orthorhombic Li2BeO2 (Ibam)
functional: HSE06
calculated direct gap E_g^dir: 8.23 eV

monoclinic B2O3 (Cc)
functional: HSE06
calculated direct gap E_g^dir: 7.35 eV

skutterudite IrAs3
functional: HSE06
calculated direct gap E_g^dir: 0.80 eV

BiO(IO3) (P21)
functional: HSE06
calculated direct gap E_g^dir: 4.46 eV
calculated density: 6.79 g cm⁻³
E_compound − E_competing phases: 65 meV/atom

orthorhombic CsCuPdF5 (Imma)
functional: r2SCAN
calculated direct gap E_g^dir: 0.28 eV

tetragonal Rb3U4O12 (P4mm)
functional: r2SCAN+U
calculated direct gap E_g^dir: 1.24 eV

tetragonal SrLu2Al2O7 (I4/mmm)
functional: r2SCAN
calculated direct gap E_g^dir: 5.36 eV

orthorhombic SrBCCl (Cmce)
functional: HSE06
calculated direct gap E_g^dir: 1.58 eV

rhombohedral RbLaO2 (R-3m)
functional: r2SCAN
calculated direct gap E_g^dir: 3.87 eV

rhombohedral TlLuO2 (R-3m)
functional: HSE06
calculated direct gap E_g^dir: 2.14 eV

monoclinic Cs2SrCaBr6 (P21/c)
functional: HSE06
calculated direct gap E_g^dir: 5.88 eV

monoclinic RbAg2NbSe4 (C2/m)
functional: r2SCAN
calculated direct gap E_g^dir: 1.65 eV

V2O3F (Imma)
functional: HSE06+D3
calculated direct gap E_g^dir: 2.19 eV
calculated density: 4.51 g cm⁻³
measured: V2O3F (rutile, P42/mnm): density = 4.57 g/cm³ (X-ray density, X-ray cell)

monoclinic CuMoF8 (P21)
functional: r2SCAN+U
calculated direct gap E_g^dir: 0.62 eV

defect chalcopyrite ZnGa2Se4 (I-4)
functional: PBE
calculated direct gap E_g^dir: 1.39 eV
measured: band gap = 2.47 eV (powder, 295 K, diffuse reflectance)

Cd3SeO6 (R3)
functional: HSE06
calculated direct gap E_g^dir: 1.93 eV

BaCaAl4O8 (Imm2)
functional: HSE06
calculated direct gap E_g^dir: 6.67 eV

orthorhombic KI3 (Pnma)
functional: HSE06
calculated direct gap E_g^dir: 2.61 eV

orthorhombic CaTiN2 (Pmmn)
functional: PBE
calculated direct gap E_g^dir: 0.75 eV

HgAt (I4/mmm)
functional: HSE06
calculated direct gap E_g^dir: 1.88 eV

rhombohedral MgHfF6 (R-3)
functional: HSE06
calculated direct gap E_g^dir: 9.86 eV

KAu3S2 (R-3m)
functional: HSE06
calculated direct gap E_g^dir: 1.97 eV

orthorhombic Zn2Ru5Se10S2 (Pca21)
functional: HSE06
calculated direct gap E_g^dir: 1.23 eV

tetragonal CaAc2S4 (I-42d)
functional: HSE06
calculated direct gap E_g^dir: 3.41 eV